Calculated properties

2H-NbS2 (P63/mmc), started as trigonal prismatic (2H)
functional: HSE06+D3(BJ)
bulk modulus: 66 GPa
experiment: NbS2 (3-layer polytype, R3m): bulk modulus 57 GPa (powder X-ray diffraction in a diamond anvil cell to 14 GPa)

W4Ni3 (P6/mmm)
functional: PBEsol
density of states within about 0.2 eV of the Fermi level: 1.135 states/eV per atom
shear modulus (Hill average): 82.84 GPa
Young's modulus (Hill average): 227.5 GPa
elastic constant C11: 407.1 GPa
elastic constant C12: 329.9 GPa
elastic constant C13: 153.8 GPa

RbReO4 (I41/a), +3% biaxial strain in the (100) plane
functional: PET-MAD-S 1.6 (machine-learned potential)
energy relative to the unstrained cell: 2.757 meV/atom
mean in-plane stress, positive in tension: 0.780 GPa

HfTaAl (#194)
functional: rVV10
density of states within about 0.2 eV of the Fermi level: 0.387 states/eV per atom

tetragonal BaTiO3 (P4mm), +1.2% uniaxial strain along [110]
functional: PBEsol
calculated smallest direct gap: 2.057 eV
experiment: unstrained BaTiO3 (tetragonal, P4mm): smallest direct gap 3.13 eV (single crystal, 298 K, from k^2 extrapolation, optical absorption edge)

Y3Tl (#221)
functional: HISS
calculated band gap: 0.00 eV

In2Ga4AlSb7 (R3m), +4.5% biaxial strain in the (11-20) plane
functional: r²SCAN
volume: 32.9 Å³/atom

YIrFeB2 (#119)
functional: r²SCAN
energy of formation: -0.54 eV/atom

InGa2Se3 (C2/m)
functional: PBEsol+D3
calculated smallest direct gap: 1.054 eV

Ga2BPAs2 (#44), +2% biaxial strain in the (001) plane
functional: PET-OMat-S (machine-learned potential)
energy relative to the unstrained cell: 6.900 meV/atom
mean in-plane stress, positive in tension: 2.763 GPa

C18H16N2O4 (P-1)
functional: r2SCAN+D3(BJ)
remark: doubtful
mean electron mass: 2.98 m_e

Sr4CuAg3Zn2 (#8), +2% biaxial strain in the (001) plane
functional: r²SCAN
volume: 27.5 Å³/atom

CaNiBr6 (#148)
functional: SCAN+rVV10
hole mass (harmonic mean over directions): 2.114 m_e

Pt6GeSi2 (#69), +0.8% biaxial strain in the (001) plane
functional: r²SCAN
volume: 16.0 Å³/atom

BaAg2GeS4 (#23)
functional: PBEsol
bulk modulus: 46 GPa

C14H14Cl2ZnN2O (#2)
functional: PBEsol+D3(BJ)
calculated smallest direct gap: 2.069 eV

B2 NiMn (#221), -0.5% biaxial strain in the (001) plane
functional: PBEsol
orbital moment of the most magnetic element: 0.011 μB
energy relative to the unstrained cell: -0.072 meV/atom
mean in-plane stress, positive in tension: -0.100 GPa

Sn5S2SeTe2 (#107)
functional: LAK
calculated band gap: 0.56 eV

V5W3Pd4 (#44)
functional: PBEsol
elastic Debye temperature: 334.5 K

MnCoFe2 (#123), +1.5% uniaxial strain along [001]
functional: PBEsol
net moment: 1.83 μB/atom

CsNa2Sb (Fm-3m)
functional: evGW0@r2SCAN
calculated band gap: 1.76 eV

PdCu2Si (P4/mmm)
functional: PET-OMat-S (machine-learned potential)
lowest optical phonon at the zone centre (negative if imaginary): 84.31 cm⁻¹

Al2GeS (I-42d), at 2 GPa
functional: HSE06
onset of strong absorption (10 per μm): 2.817 eV
reflectance at 589 nm: 28.60 %
refractive index at 589 nm: 3.299
extinction coefficient at 589 nm: 0.008
refractive index at 193 nm: 1.879
extinction coefficient at 193 nm: 2.311

CuPo (#216)
functional: TASK
density of states within about 0.2 eV of the Fermi level: 0.719 states/eV per atom
mean Fermi velocity: 6.575 10⁵ m/s

Ti7As (#139)
functional: RPA@r2SCAN
energy of formation: -0.20 eV/atom

Sb2Sc2Se3Te3 (#160)
functional: r2SCAN+D3(BJ)
volume: 27.9 Å³/atom

FePt3Mg2 (#123)
functional: LDA
remark: doubtful: it includes the strain energy of another functional's geometry
energy of formation: -0.51 eV/atom

Cd3HgTe4 (#42), +1.5% uniaxial strain along [110], other dimensions held
functional: GW (G0W0 from r2SCAN)
calculated band gap: 1.06 eV
experiment: Cd0.75Hg0.25Te (alloy, F-43m): optical gap 1.15 eV (film, electrodeposited as x = 0.72, annealed at 300 C with Hg loss, optical absorption)

Co3RuNi4Si4 (#2)
functional: r²SCAN
energy relative to the Pm order: 33.74 meV/atom

InSbSSe2 (#156), +1% uniaxial strain along [11-20]
functional: r2SCAN+rVV10
median energy of the optical transitions: 3.413 eV

burnt lime (#221), at 2 GPa
functional: AM05
volume: 12.0 Å³/atom
experiment: CaO (Fm-3m) at ambient pressure: volume 13.97 Å³/atom (293 K, diffraction)

TaTiN (#129)
functional: LDA
remark: doubtful: it includes the strain energy of another functional's geometry
energy of formation: -1.04 eV/atom